First-principles data

## GeSc2SeTe3, freestanding sheet, +0.5% biaxial strain in its plane
LDA (VWN) results
remark: doubtful: the gap is so narrow that the bands may be crossed or inverted
calculated band gap: 0.04 eV

## Ge5C (space group Imm2, No. 44)
PET-OMat-S (machine-learned potential) results
average volume per atom: 19.3 Å³ per atom

## Zr2S3Se (space group P3m1, No. 156)
optB88-vdW results
remark: doubtful: it includes the strain energy of another functional's geometry
heat of formation: -1.68 eV atom⁻¹

## Sr2ZnN2 (space group I4/mmm, No. 139), +2% biaxial strain in the (100) plane
DFT-PBEsol results
average volume per atom: 19.2 Å³ per atom
experiment: unstrained Sr2ZnN2 (I4/mmm): volume = 19.24 Å³/atom (diffraction)